We ran r²SCAN on orthorhombic CoNiGeSi in #31 and found that its V/N is 12.4 Å^3/atom.
When TaNb2N3 in Imm2 is calculated with r²SCAN (remark: without LO-TO splitting), the highest optical phonon frequency at Γ is 594 cm^-1.
We ran GFN1-xTB (tight binding) on γ-Si3N4 in Fd-3m (+1.6% uniaxial strain along [001]) and found that its V/N is 9.1 Å^3/atom. Measurements on unstrained Si3N4 (P63/m) find a volume of 10.42 Å³/atom (diffraction).
When tetragonal Na2TlPO4 in #121 is calculated with GGA-PBEsol (remark: without LO-TO splitting), the highest optical phonon frequency at Γ is 955 cm^-1.
We ran GGA-PBEsol on Mg2Ni3Si Laves phase and found that its E_f is -0.49 eV/atom.
When tetragonal TbRu2B2 in #139 (-1.5% strain applied along the [110] axis) is calculated with GGA-PBEsol, the V/N is 13.7 Å^3/atom.
We ran SevenNet-l3i5 (machine-learned potential) on rhombohedral ScCoH6 in #166 and found that its G_Hill is 25.68 GPa, its Young's modulus (Voigt–Reuss–Hill average) is 71.96 GPa, its C11 is 180.4 GPa, its C12 is 104.8 GPa, its C13 is 93.62 GPa and its C33 is 151.6 GPa.
When tetragonal CaHgZn2Te4 in #82 is calculated with GGA-PBEsol (remark: doubtful), the static relative permittivity is 12.9.
When rhombohedral GaInS2 in #166 is calculated with MACE-MPA-0 (machine-learned potential), the K_0 is 52 GPa.
We ran DFT-LDA on tetragonal ZrIr2Cu in #123 (remark: doubtful: it includes the strain energy of another functional's geometry) and found that its E_f is -0.53 eV/atom.
When rhombohedral CdTi2C in #160 is calculated with HSE12, the V/N is 14.8 Å^3/atom.
We ran HSEsol+SOC on orthorhombic Sr2Ru4Ge2AsP in #38 ((100) biaxial strain, ε = +1%) and found that its calculated band gap is 0.00 eV.